DFT results

When a neutral molybdenum-on-silver antisite defect in Mo<sub>7</sub>Ag in P4/mmm (32 atoms per supercell) is calculated with r²SCAN (remark: doubtful: a label or description may not fit the structure that was computed), the mean outward shift of the defect site's first shell of neighbours is -0.031 Å.

When Ru<sub>2</sub>GeSi in P2<sub>1</sub> is calculated with HSE06, the calculated band gap is 0.65 eV. Experiment gives RuSi0.5Ge0.5 (alloy, P213) a band gap of 0.2 eV (electrical transport).

We ran PBEsol on thallium on the aluminum site in Ca<sub>2</sub>Ni<sub>3</sub>AlSi<sub>4</sub> in P-4m2 (1-in-4 replacement) and found that its density of states within about 0.4 eV of the Fermi level is 0.400 states/eV per atom.

We ran PBEsol+DMFT on Co15ReFe16 in Fm-3m and found that its largest lasting moment of a d shell in the paramagnet is 2.400 μB and its largest instantaneous moment of a d shell is 2.676 μB.

We ran PBEsol+SOC on a freestanding sheet of VTeI in P2<sub>1</sub>/m (layer number N = 1) and found that its largest spin moment on one atom is 1.984 μB and its largest orbital moment on one atom, in size is 0.009 μB.

When HfZrBi (110) in I4mm (13.2 Å thick layer) is calculated with HISS, the calculated band gap is 0.00 eV.

When a neutral C interstitial in Y5Ge3 in Fmmm (32-atom cell) is calculated with LDA, the density of states within about 0.4 eV of the Fermi level is 0.822 states/eV per atom.

We ran PBEsol on YCu<sub>4</sub>Zn<sub>2</sub> in I4/mmm and found that its density of states within about 0.2 eV of the Fermi level is 0.467 states/eV per atom.

We ran HSE06 on the (110) surface of TiPtAu in I4mm (7.1 Å film) (remark: doubtful: it includes the strain energy of another functional's geometry) and found that its surface energy is 1.61 J/m².

When the (001) surface of LaVO4 in I41/a (8.9 Å film) is calculated with LDA, the electron affinity is 4.14 eV.

When Ba<sub>2</sub>NiF<sub>6</sub> in P-3m1 is calculated with PBEsol+DMFT, the calculated band gap is 7.91 eV.

When As substituting for P in MgHgSn2P4 in I-4 (1 in 16) is calculated with r2SCAN+rVV10, the calculated widest gap near the Fermi level is 0.929 eV and the calculated gap between filled and empty levels is 0.929 eV.

When CoRe2O8 in P-3 is calculated with rev-vdW-DF2, the density of states within about 0.4 eV of the Fermi level is 0.320 states/eV per atom, the spin polarisation near the Fermi level is -99.14 % and the largest spin moment on one atom is 2.559 μB.

When SrAuCuSi<sub>2</sub> in I-4m2 is calculated with LDA (remark: doubtful: it includes the strain energy of another functional's geometry), the formation energy is -0.49 eV per atom.

When Y<sub>2</sub>CS (11-20) in P6<sub>3</sub>/mmc (5.5 Å thick layer) is calculated with HSE06, the mean distance to the nearest neighbour is 2.435 Å, the distance between the film's outermost nuclei is 4.167 Å and the shortest distance between two atoms is 2.303 Å.

We ran HSE06 on a neutral platinum-on-scandium antisite defect in Sc<sub>2</sub>Pt<sub>3</sub>CuSi<sub>4</sub> in P-4m2 (40 atoms per supercell) and found that its density of states within about 0.4 eV of the Fermi level is 0.306 states/eV per atom.

When a neutral In vacancy in ScCuIn in P63/mmc (36-atom cell) is calculated with r²SCAN, the mean outward shift of the defect site's first shell of neighbours is -0.022 Å and the largest shift of a host atom is 0.285 Å.

When the (110) surface of YSc2Pd3 in P4/mmm (7.1 Å film) is calculated with r²SCAN, the density of states within about 0.2 eV of the Fermi level is 0.648 states/eV per atom.

We ran r2SCAN+rVV10 on V<sub>2</sub>MoCr (110) in P4/mmm (8.4 Å thick layer) and found that its surface energy is 3.23 J/m².

We ran LDA on a neutral H interstitial in Ca6ZrSe8 in Fm-3m (30-atom cell, from the pure elements) (remark: doubtful: it includes the strain energy of another functional's geometry) and found that its formation energy is 1.28 eV.

When WMo<sub>2</sub>AlN<sub>4</sub> (11-20) in P3m1 (7.4 Å thick layer) is calculated with TM (remark: doubtful: a missing or small moment may come from starting with too little spin, or none), the density of states within about 0.2 eV of the Fermi level is 0.313 states/eV per atom.

We ran PET-MAD-S 1.6 (machine-learned potential) on Ta<sub>3</sub>W in R-3m and found that its volume is 17.4 Å³ per atom.

We ran N12 on a neutral gallium-on-antimony antisite defect in In<sub>2</sub>GaAsSb<sub>2</sub> in I-4m2 (30 atoms per supercell) and found that its calculated gap between filled and empty levels is 0.000 eV.

When tetragonal YNbO<sub>4</sub> (101) in I4<sub>1</sub>/a (14.0 Å thick layer) is calculated with PBEsol, the electron affinity is 1.96 eV.